LaMoO4F (C2/m, No. 12), N incorporated on the O sublattice (NO) (site 1 of 3), substituted fraction x = 1/16 by r2SCAN → lattice parameter along the a axis 9.989 Å, b 7.647 Å, c-axis lattice parameter 7.159 Å, ⟨dNN⟩ at the dopant site 1.816 Å, relative change in mean atomic volume 0.437 %
NaFeSe2O8 (C2/m) by r2SCAN → lattice parameter along the a axis 8.244 Å, b 5.466 Å, c-axis lattice parameter 7.113 Å [expt.: a = 8.231, b = 5.425, c = 7.176 Å (single crystal, single-crystal X-ray diffraction, on the paper's own axes)]
Co3Ni5Cu2 (P3m1, No. 156), Al incorporated on the Ni sublattice (AlNi) (site 5 of 5), 20% Al substitution by r2SCAN → lattice parameter along the a axis 2.520 Å, c-axis lattice parameter 20.27 Å, doped-site bond distance d_avg, averaged over the 12 nearest neighbours 2.524 Å, relative change in mean atomic volume 3.434 %
Zr2Sn3S5Se5 (P3m1, No. 156), P incorporated on the S sublattice (PS) (site 3 of 5), substituted fraction x = 1/15 by r2SCAN+D3(BJ) → lattice parameter along the a axis 3.745 Å, c-axis lattice parameter 29.86 Å, doped-site bond distance d_avg, averaged over the 3 nearest neighbours 2.595 Å, relative change in mean atomic volume -1.164 %
B2 PuSe by PBEsol → lattice parameter along the a axis 3.515 Å
MgPtO3 (R3c, No. 161), Cu incorporated on the Mg sublattice (CuMg), substituted fraction x = 1/8 by r2SCAN → lattice parameter along the a axis 5.155 Å, c-axis lattice parameter 13.73 Å, doped-site bond distance d_avg, averaged over the 6 nearest neighbours 2.073 Å, relative change in mean atomic volume 0.080 %
Cs2Mo3As3 (P-6m2, No. 187) by r2SCAN → lattice parameter along the a axis 10.86 Å, c-axis lattice parameter 4.456 Å
Cd2Hg2SeTe3 (Pmm2, No. 25), Au incorporated on the Hg sublattice (AuHg), substituted fraction x = 1/8 by r2SCAN → lattice parameter along the a axis 4.541 Å, b 9.116 Å, c-axis lattice parameter 6.439 Å, doped-site bond distance d_avg, averaged over the 4 nearest neighbours 2.697 Å, relative change in mean atomic volume -1.165 %
C40 NbSi2 by r2SCAN → lattice parameter along the a axis 4.793 Å, c-axis lattice parameter 6.576 Å [expt.: a = 4.79, c = 6.58 Å (C40)]
C15 TaCo2, Ir incorporated on the Co sublattice (IrCo), substituted fraction x = 1/16 by r2SCAN → lattice parameter along the a axis 6.793 Å, doped-site bond distance d_avg, averaged over the 6 nearest neighbours 2.470 Å, relative change in mean atomic volume 1.719 %
Mg3La2Zn3 (R3m) by r2SCAN → lattice parameter along the a axis 5.066 Å, c-axis lattice parameter 24.81 Å, ρ 4.939 g/cm3, mean distance to the closest neighbouring atom 3.035 Å, shortest interatomic contact 2.971 Å
Ba3Ti2InO9 (P-3m1, No. 164) by r2SCAN → lattice parameter along the a axis 5.768 Å, c-axis lattice parameter 7.086 Å
Cr4Al (I4/m, No. 87) by PBEsol → lattice parameter along the a axis 6.388 Å, c-axis lattice parameter 2.857 Å, ρ 6.694 g/cm3, mean distance to the closest neighbouring atom 2.440 Å, shortest interatomic contact 2.411 Å
α-WB (I41/amd) by r2SCAN → lattice parameter along the a axis 3.135 Å, c-axis lattice parameter 16.88 Å, ρ 15.59 g/cm3, mean distance to the closest neighbouring atom 2.105 Å, average distance between W and its 7 nearest neighbours 2.349 Å [expt.: a = 3.115, c = 16.93 Å (α, MoB type), density = 16 g/cm³ (tetragonal, X-ray density)]
γ-GaSe (R3m), Ti substituting for Se (site 1 of 2), 1 in 14 by r2SCAN+rVV10 → lattice parameter along the a axis 3.768 Å, c-axis lattice parameter 22.86 Å, doped-site bond distance d_avg, averaged over the 3 nearest neighbours 2.672 Å, relative change in mean atomic volume -4.470 %
Fe2Co3Ni3 (P-1, No. 2), Pt incorporated on the Fe sublattice (PtFe), substituted fraction x = 1/8 by PBEsol → lattice parameter along the a axis 2.467 Å, b 4.308 Å, c-axis lattice parameter 8.208 Å, doped-site bond distance d_avg, averaged over the 12 nearest neighbours 2.523 Å, relative change in mean atomic volume 1.573 %